## P5S (space group Pm)
DFT-r2SCAN results
density ρ: 2.24 g/cm³
E_coh per atom: 3.28 eV atom⁻¹

## SrGa7P (space group I4mm, No. 107)
DFT-PBEsol results
ΔHf: -0.21 eV atom⁻¹

## CsBiF6 (space group R-3, No. 148)
DFT-r2SCAN results
high-frequency dielectric constant ε∞ (r2SCAN): 2.22

## NaSnN (space group P63mc)
optB86b-vdW results
mean atomic volume: 17.5 Å³ per atom
measured: volume = 17.44 Å³/atom (220 K, diffraction)

## GaGeS (space group R-3m, No. 166)
r²SCAN, averaged at 300 K results
average hole effective mass: 0.40 m_e

## K4AgCl5 (space group I4, No. 79)
DFT-r2SCAN results
high-frequency dielectric constant: 2.57

## BiRhS (space group Pca2_1, No. 29)
r²SCAN+D4 results
mean atomic volume: 19.6 Å³ per atom

## Ruddlesden-Popper Ba3Zr2S7 (space group I4/mmm, No. 139)
r²SCAN+rVV10, averaged at 300 K results
average hole effective mass: 1.14 m_e

## K2TlSb2 (space group Pnma, No. 62), temperature: 300
Boltzmann equation in PET-MAD, on a structure that the potential relaxed and DFT didn't results
direction-averaged lattice thermal conductivity at 300 K from the phonon BTE with a machine-learning interatomic potential: 0.23 W/(m·K)
κph at 300 K along the most thermally conductive direction, from the BTE using a machine learning potential (MLP): 0.26 W/(m·K)
lattice thermal conductivity along the least conductive direction at 300 K (BTE, machine-learned potential): 0.21 W/(m·K)
lattice thermal conductivity anisotropy ratio κ_max/κ_min at 300 K (BTE, machine-learned potential): 1.21
orientation-averaged phonon thermal conductivity at 300 K excluding phonon-isotope scattering (BTE with MLIP force constants): 0.23 W/(m·K)
phonon ⟨Γ/ω⟩ at 300 K (MLIP, BTE): 5.9 %

## Ag3PO4 (space group P-43n, No. 218)
DFT-r2SCAN results
density ρ: 6.38 g/cm³
decomposition energy (negative if stable): 12 meV/atom
E_coh per atom: 4.14 eV atom⁻¹
measured: density = 6.37 g/cm³ (cubic, 298 K)

## Ag6ZnGa (space group Fm-3m, No. 225)
DFT-PBEsol results
density ρ: 10.03 g/cm³
DOS at EF: 0.28 per eV per atom

## KCuThSe3 (space group Cmcm), gap: HSE06, wavelength: 589, thickness: 500
r²SCAN with independent particles and HSE06's gap results
high-frequency dielectric constant ε∞ in the independent-particle approximation: 5.82